Calculated properties

[vdW-DF2] EuTiO3 (Pm-3m): K0 = 165 GPa; vs lab value: bulk modulus 180.9 GPa (cubic perovskite, powder, 300 K, high-pressure x-ray diffraction)
[DFT-LDA] Fe2TiO4 (Imma): K0 = 173 GPa; vs lab value: Fe2TiO4 (spinel, Fd-3m): bulk modulus 121 GPa
[GGA-PBE] skutterudite CeFe4P12: K0 = 160 GPa; vs lab value: bulk modulus 162 GPa (filled skutterudite, high-pressure X-ray diffraction)
[r²SCAN+D3, Reuss's bound, as under hydrostatic pressure] cerium vanadate (CeVO4) (I4_1/amd): K0 = 108 GPa; vs lab value: bulk modulus 125 GPa (zircon, powder, 300 K, high-pressure synchrotron XRD)
[GGA-PBEsol] face-centered cubic lead: K0 = 48 GPa; vs lab value: bulk modulus 43 GPa (300 K)
[DFT-LDA] hcp dysprosium: K0 = 47 GPa; vs lab value: bulk modulus 38.4 GPa (298 K, isothermal)
[rev-vdW-DF2] Ca4Al6WO16 (I-43m): K0 = 84 GPa; vs lab value: Ca4Al6WO16 (sodalite type): bulk modulus 59 GPa
[revTPSS] neodymium hexaboride (NdB6) (Pm-3m): K0 = 180 GPa; vs lab value: bulk modulus 205 GPa (200 K, from elastic constants)
[AM05] L12 Zr3Al: K0 = 106 GPa
[r2SCAN meta-GGA] monazite lanthanum phosphate: K0 = 117 GPa; vs lab value: bulk modulus 99 GPa (monazite)
[GGA-PBE] copper (Cu) (Fm-3m): K0 = 141 GPa; vs lab value: bulk modulus 137 GPa (300 K)
[GGA-PBEsol] spinel-type potassium tetracyanocadmate: K0 = 16 GPa
[r2SCAN meta-GGA] Cs2KMnF6 (Fm-3m): K0 = 39 GPa
[vdW-DF3-opt2] Mo2N (I41/amd): K0 = 312 GPa; vs lab value: Mo2N (phase not stated): bulk modulus 301 GPa
[OFR2] body-centered cubic niobium: K0 = 180 GPa; vs lab value: bulk modulus 170 GPa (bcc)
[DFT-LDA] rock-salt CaO (Fm-3m): K0 = 129 GPa; vs lab value: bulk modulus 114 GPa (298 K, crystalline)
[SCAN] wurtzite GaN (P63mc): K0 = 203 GPa; vs lab value: bulk modulus 195 GPa (wurtzite)
[revTPSS] Ti2GaN (P6_3/mmc): K0 = 172 GPa; vs lab value: bulk modulus 189 GPa (hexagonal, fit to compression data up to about 50 GPa)
[HSE06+D3] cubic boron nitride: K0 = 413 GPa; vs lab value: bulk modulus 377 GPa (synchrotron powder diffraction in a diamond anvil cell to 66 GPa)
[HSE06 hybrid DFT] akimotoite (magnesium metasilicate) (R-3): K0 = 213 GPa; vs lab value: bulk modulus 212 GPa (ilmenite, Brillouin scattering)
[LAK] lanthanum hexaboride (LaB6) (Pm-3m): K0 = 178 GPa; vs lab value: bulk modulus 163.2 GPa (single crystal, 300 K, from measured elastic constants, sound velocity)
[optB88-vdW] NaClO3 (P213): K0 = 32 GPa; vs lab value: bulk modulus 25.6 GPa (single crystal, 298 K, from single-crystal elastic constants)
[r²SCAN+rVV10, Reuss's bound, as under hydrostatic pressure] sodium nitrite (NaNO2) (Imm2): K0 = 31 GPa; vs lab value: bulk modulus 21.9 GPa (single crystal, X-ray diffraction in a diamond anvil cell)
[revTPSS] defect stannite HgIn2Te4: K0 = 24 GPa; vs lab value: bulk modulus 29.9 GPa (defect stannite, single crystal, 77 K or room temperature, ultrasonic pulse superposition)